Cd3Mg2Te5 (C2)
functional: GGA-PBEsol
volume: 34 Å3/atom

C5Zr6 (C2/m), N replacing C (NC) (site 1 of 3), 1-in-15 replacement
functional: r2SCAN+SOC
remark: doubtful: it includes the strain energy of another functional's geometry
ΔE_sub: -2.0 eV

Fe5Hf4Zr(110) (P4/mmm), 8.8 Å thin film
functional: r²SCAN
density of states N(E) averaged over approximately E_F ± 0.2 eV: 0.723 states/eV per atom
spin polarization P close to the Fermi level: -46.30 %
largest atomic spin magnetic moment: 2.046 μ_B

Ag3BaIn4 (P4/mmm), neutral Ag-site vacancy (VAg) (5-fold site), pure-element reservoirs, 32-atom supercell
functional: MACE-MPA-0 (machine-learned potential)
defect formation energy: 0.6 eV

LaRhSi2 (Cmcm)
functional: GGA-PBEsol
a: 4.279 Å
cell parameter along the b axis: 16.81 Å
c: 4.185 Å
ρ: 6.574 g/cc
nearest-neighbor distance averaged over all atoms: 2.583 Å
minimum interatomic distance: 2.368 Å

Ge6Nb2Ti (C222), Sn replacing Ge (SnGe) (next to 5 Ge, 2 Nb and 3 Ti), 1-in-24 replacement
functional: HISS
density of states N(E) averaged over approximately E_F ± 0.4 eV: 0.241 states/eV per atom

Sr4PbS5 (I4/mmm), (100) surface, 4.2 Å film
functional: PET-MAD-S 1.6 (machine-learned potential)
specific surface energy: 0.7 J/m^2

scheelite-type CaMoO4 (I41/a)
functional: DD-PBE0
theoretical largest E_g near the Fermi energy: 6.064 eV
theoretical E_LUMO − E_HOMO: 6.064 eV
expt.: band gap = 3.87 eV (powder, optical band gap)